According to vdW-DF2, ReB4 in P6_3/mmc has a B_0 of 278 GPa.
At the B3LYP level, rutile MgF2 in P42/mnm shows a c33 of 202 GPa, a c44 of 55.0 GPa and a c66 of 93.0 GPa. In experiments on MgF2 (P42/mnm), the C33 is 199 GPa (tetragonal, single crystal, 298 K), the C44 is 56.5 GPa (single crystal) and the C66 is 97.8 GPa (single crystal, 298 K, ultrasonic pulse).
At the rVV10 level, BeAl6O10 in P2_1/c shows a ΔE_f of -3.17 eV atom⁻¹. In the lab, BeAl6O10 (phase not stated) shows a formation enthalpy of -1344.9 kcal/mol (298 K).
At the revPBE level, cubic PbF2 shows a mean atomic volume of 18.7 Å^3/atom. Experimentally, it has a volume of 17.38 Å³/atom (diffraction).